DFT results

Compound & Space group & Case & Functional & Volume [Å³ per atom] & experiment \\
\hline
tetragonal Zn2InSb2 & I4/mmm, tetragonal & - & r2SCAN-L & 25.7 & - \\
orthorhombic Sr3GeO & Pnma, orthorhombic & +1.2% [010] uniaxial strain & PET-OMat-S+D3(BJ) (machine-learned potential) & 25.6 & unstrained Sr3GeO (Pnma): volume 25.73 Å³/atom (diffraction) \\
monoclinic K2TlInSb2 & Cm, monoclinic & - & PET-MAD-S 1.6 (machine-learned potential) & 37.2 & - \\
monoclinic VCdBr4 & C2/m, monoclinic & parallel magnetic moments & rVV10 & 27.6 & - \\
In3Se2 & R-3m & - & SevenNet-0 (machine-learned potential) & 28.5 & - \\
tetragonal Lu4ZrAg5 & P4/mmm, tetragonal & - & HSE12s & 22.6 & - \\
tetragonal Nb3B2 & P4/mbm, tetragonal & - & PET-MAD-S 1.6 (machine-learned potential) & 12.7 & - \\
A15 triniobium aluminide & Pm-3n, cubic & P = 4.5 GPa & PET-OMAD-S (machine-learned potential) & 16.5 & - \\
Os3Si & Fm-3m & - & r2SCAN+rVV10 & 13.7 & - \\
orthorhombic lithium metagermanate & Cmc21, orthorhombic & - & GGA-PBEsol & 10.6 & volume 10.66 Å³/atom (diffraction) \\
trigonal CaSn2S3 & P-3m1, trigonal & - & r2SCAN+SOC & 24.4 & - \\
monoclinic Ba2YZrO6 & C2/m, monoclinic & P = 5 GPa & MACE-MPA-0 (machine-learned potential) & 15.7 & - \\
tetragonal strontium orthostannate & P42/ncm, tetragonal & -1% [001] uniaxial strain & PET-OMAD-S+D3(BJ) (machine-learned potential) & 14.4 & - \\
orthorhombic CuIn3Bi3 & Fmm2, orthorhombic & - & GGA-PBEsol & 25.4 & - \\
orthorhombic Al3In3P2Bi3Sb & Pmm2, orthorhombic & - & PET-OMAD-S (machine-learned potential) & 29.7 & - \\
WCo2Zn & P4/mmm & -2.4% biaxial strain in the (001) plane & r²SCAN & 11.9 & - \\